{"compound": "Pb6S5Se", "space_group": "#164", "method": "GGA-PBEsol", "elastic constant C44 [GPa]": 50.62, "Poisson's ratio (Hill average)": 0.266, "longitudinal speed of sound in a polycrystal [km/s]": 3.601, "transverse speed of sound in a polycrystal [km/s]": 2.032, "elastic Debye temperature [K]": 227.1}
{"compound": "NiCu2Al", "space_group": "#10", "system": "ε_biaxial = +3.6%, strain plane (010) in the ordered-cell basis", "method": "GGA-PBEsol", "lattice constant a [Å]": 4.321, "lattice constant b [Å]": 2.608, "lattice constant c [Å]": 4.450}
{"compound": "La3GaBr3", "space_group": "#221", "system": "S_Br, 1/12 substitution", "method": "DFT-LDA", "density of states within about 0.4 eV of the Fermi level [states/eV per atom]": 0.256}
{"compound": "HgZn5Te6(010) slab", "space_group": "#8", "system": "19.5 Å slab", "method": "GGA-PBEsol", "surface energy [J/m²]": 0.3}
{"compound": "YVAl6(100) slab", "space_group": "#107", "system": "4.0 Å slab", "method": "GGA-PBEsol", "calculated band gap [eV]": 0.0}
{"compound": "Pd", "space_group": "Fm-3m", "system": "(110) surface, 7.0 Å film", "method": "GGA-PBE", "density of states within about 0.2 eV of the Fermi level [states/eV per atom]": 2.316}
{"compound": "wurtzite AlP", "space_group": "P63mc", "system": "(10-10) surface, 10.1 Å film", "method": "HSE", "calculated smallest direct gap [eV]": 2.707, "expt.": "bulk AlP (F-43m): smallest direct gap 3.6 eV (298 K, at zone centre)"}
{"compound": "SnSi2Ge3", "space_group": "#22", "method": "PET-OMAD-S (machine-learned potential)", "volume [Å³ per atom]": 23}
{"compound": "Mn2P", "space_group": "P-62m", "system": "B substituting for P (site 1 of 2), 16.7% B", "method": "r²SCAN", "density of states within about 0.4 eV of the Fermi level [states/eV per atom]": 0.512, "spin polarisation near the Fermi level [%]": -55.60, "net spin moment of the cell [μB]": 33.11, "largest spin moment on one atom [μB]": 3.156}
{"compound": "Sc2O2S", "space_group": "#194", "system": "Ti_Sc, 25% Ti-doped", "method": "r²SCAN", "net spin moment of the cell [μB]": 1, "largest spin moment on one atom [μB]": 0.694}
{"compound": "zinc-blende GaP", "method": "PET-MAD-S 1.6 (machine-learned potential)", "volume [Å³ per atom]": 20, "expt.": "volume 20.24 Å³/atom (diffraction)"}
{"compound": "cubic diamond (C)", "system": "P_C, 1/54 substitution", "method": "GGA-PBEsol", "remark": "doubtful", "net spin moment of the cell [μB]": 0.001, "largest spin moment on one atom [μB]": 0.000}